Computed values

MnMgCaP$_2$ [P3m1] by r2SCAN => shear modulus μ 45 GPa, Young's modulus E 110 GPa
Fe$_2$MnO$_4$ [P3m1] by r2SCAN+U => theoretical band gap 0.9 eV; vs experiment: Fe2MnO4 (Fd-3m): optical gap 1.5 eV (nanostructure, 6 nm, diffuse reflectance)
K8Ru4Nb3SbO24 [Pm-3m] by r2SCAN => shear modulus μ 123 GPa, Young's modulus E 303 GPa
Sc3FeCo2 [P4/mmm] by r2SCAN => net magnetic moment μ 0.4 Bohr magnetons per atom
HgZnAs4 [F222] by r2SCAN+rVV10 => theoretical band gap 0.0 eV
CdTiRbAs$_2$ [Cmmm] by r2SCAN => mean atomic volume 28 Å3/atom
Zr3BN5 [P21/m] by r2SCAN => net magnetic moment μ 0.0 Bohr magnetons per atom
SnRb$_2$O$_3$ [Cmcm] by HSE06 => theoretical smallest valence-to-conduction band separation at the same k-point 3.94 eV, density 4.84 g/cm^3, E$_{hull}$ (compound itself excluded from the hull) -39 meV per atom
FeCo3 [P4/mmm] by r2SCAN => E$_{hull}$ (compound itself excluded from the hull) 15 meV per atom, DOS at E$_F$ 0.85 per eV per atom
LaThCo4B4 [P4/mmm], double counting: fixed, bands: pbesol, kelvin: 600 by PBEsol+DMFT at 600 K with a fixed double counting => magnetic-ion character at the poorer band edge in DMFT, set to 0 if gapless or if a wide band determines the gap 0.00 %
In$_2$CrTi$_5$ [I4/mcm] by r2SCAN => density 6.01 g/cm^3, E$_{hull}$ (compound itself excluded from the hull) 99 meV per atom, crystal binding energy relative to isolated atoms 4.05 eV atom⁻¹, DOS at E$_F$ 0.76 per eV per atom
MoCo$_3$Zn$_2$S$_8$ [P$\bar{4}$3m] by HSE06 => theoretical band gap 1.3 eV
Pd$_4$Fe$_2$SeS$_3$ [Cm], spin-paired calculation by r2SCAN => density 8.06 g/cm^3, crystal binding energy relative to isolated atoms 3.96 eV atom⁻¹, DOS at E$_F$ 0.467 per eV per atom
HgZn2In4Se9 [P3m1] by r2SCAN+rVV10 => formation energy -0.6 eV atom⁻¹
Bi8IrO15 [No. 8] by r2SCAN => formation energy -1.2 eV atom⁻¹
ZrZnN$_2$ [R$\bar{3}$m] by r2SCANh => theoretical smallest valence-to-conduction band separation at the same k-point 3.42 eV, density 6.80 g/cm^3, E$_{hull}$ (compound itself excluded from the hull) 102 meV per atom
MgSiO$_3$ [C2/m] by r2SCAN => ε$_∞$ (r2SCAN) 2.81; vs experiment: MgSiO3 (Pbca): electronic permittivity 2.76 (along a, 60 K, polarised infrared reflectance)
NiWSiO6 [P2] by r2SCAN+U => formation energy -2.3 eV atom⁻¹
Fe$_6$V$_{11}$B$_2$ [Cmmm] by r2SCAN => mean atomic volume 12 Å3/atom
SrCu2F6 [C2/c] by r2SCAN => density 4.60 g/cm^3, E$_{hull}$ (compound itself excluded from the hull) 9 meV per atom, crystal binding energy relative to isolated atoms 4.29 eV atom⁻¹
TiBaP$_2$ [P$\bar{3}$m1] by r2SCAN => mean atomic volume 23 Å3/atom
Zn$_3$TeO$_6$ [R3] by AFQMC on cohesion (with the RPA's size correction) => E$_{coh}$ (AFQMC) 3.79 eV atom⁻¹, fraction of the cohesive energy due to electron correlation 50 %
Sn$_2$Ge$_2$Sb$_5$ [P$\bar{3}$m1] by r2SCAN+rVV10 => density 6.49 g/cm^3, E$_{hull}$ (compound itself excluded from the hull) 41 meV per atom, crystal binding energy relative to isolated atoms 3.19 eV atom⁻¹, DOS at E$_F$ 0.34 per eV per atom
Bi2Sb2TeSe5 [Pm], (001) surface by r2SCAN+rVV10 => surface energy σ 0.2 J/m²
RuO3 [Pnma] by r2SCAN+rVV10 => density 5.72 g/cm^3, crystal binding energy relative to isolated atoms 4.62 eV atom⁻¹, DOS at E$_F$ 0.365 per eV per atom
CuCo2O3 [P63mc] by r2SCAN+U => mean atomic volume 11 Å3/atom
CdPbCs$_2$O$_4$ [I$\bar{4}$] by r2SCAN => net magnetic moment μ 0.0 Bohr magnetons per atom
BiPb$_3$Pd$_5$CoSe$_4$ [P1] by r2SCAN => mean atomic volume 22 Å3/atom
Ti$_3$N [P6$_3$22] by r2SCAN => shear modulus μ 77 GPa, Young's modulus E 200 GPa
Ta$_3$YN$_6$ [I4/mmm] by r2SCAN => mean atomic volume 13 Å3/atom
ZnPd$_2$Ni(102) surface [P4/mmm] by r2SCAN => work function φ 4.5 eV
Al$_3$ScC$_3$ [P6$_3$/mmc] by r2SCAN => density 3.32 g/cm^3, E$_{hull}$ (compound itself excluded from the hull) -83 meV per atom, crystal binding energy relative to isolated atoms 5.87 eV atom⁻¹